{"formula": "Br2FeI2Li", "sg": "C2", "case": "-1.5% biaxial strain in the (001) plane", "xc": "DFT (r2SCAN)", "mean atomic volume [Å³ per atom]": 35.6}
{"formula": "Al3Cu3Pt", "sg": "R3m", "xc": "DFT (r2SCAN)", "mean atomic volume [Å³ per atom]": 13.8}
{"formula": "SbSeI", "sg": "P63mc", "xc": "HSE06+D3", "mean atomic volume [Å³ per atom]": 33.1, "experiment": "SbSeI (Pnma): volume = 31.15 Å³/atom (diffraction)"}
{"formula": "BaP2Ti", "sg": "Cmcm", "xc": "DFT (r2SCAN)", "mean atomic volume [Å³ per atom]": 24.5}
{"formula": "FeGa5Ta", "sg": "P4/mmm", "case": "-0.75% biaxial strain in the (001) plane", "xc": "PET-OMat-S (machine-learned potential)", "mean atomic volume [Å³ per atom]": 15.6}
{"formula": "thortveitite-type scandium pyrogermanate", "case": "at 6 GPa", "xc": "DFT (PBEsol)", "mean atomic volume [Å³ per atom]": 12.0}
{"formula": "Zn2Sn2SiO8", "sg": "C2/m", "xc": "PBEsol+D3(BJ)", "mean atomic volume [Å³ per atom]": 11.5}
{"formula": "CdHgMgS3", "sg": "C222", "xc": "DFT (r2SCAN)", "mean atomic volume [Å³ per atom]": 24.7}
{"formula": "As3Ga4In3P4", "sg": "R3m", "xc": "DFT (PBEsol)", "mean atomic volume [Å³ per atom]": 23.5}
{"formula": "Nb2O6Ti", "sg": "C2/c", "xc": "DFT (PBEsol)", "mean atomic volume [Å³ per atom]": 10.8}
{"formula": "wolframite-type ScTaO4", "sg": "P2/c", "case": "+1.2% uniaxial strain along [010]", "xc": "PET-MAD-S 1.6 (machine-learned potential)", "mean atomic volume [Å³ per atom]": 11.7}
{"formula": "B6Ta2W", "sg": "R-3m", "case": "+2% uniaxial strain along [11-20]", "xc": "DFT (r2SCAN)", "mean atomic volume [Å³ per atom]": 9.1}
{"formula": "zinc tin nitride", "sg": "R3m", "xc": "DFT (PBEsol)", "mean atomic volume [Å³ per atom]": 13.5}
{"formula": "BiPtSe", "sg": "Pmn2_1", "xc": "BEEF-vdW", "mean atomic volume [Å³ per atom]": 25.1}
{"formula": "CCr2Si2Y2", "sg": "C2/m", "xc": "PET-OMat-S (machine-learned potential)", "mean atomic volume [Å³ per atom]": 16.0}
{"formula": "silicon", "sg": "P4_32_12", "xc": "SevenNet-0 (machine-learned potential)", "mean atomic volume [Å³ per atom]": 18.5, "experiment": "Si (Fd-3m): volume = 20.02 Å³/atom (298 K, diffraction)"}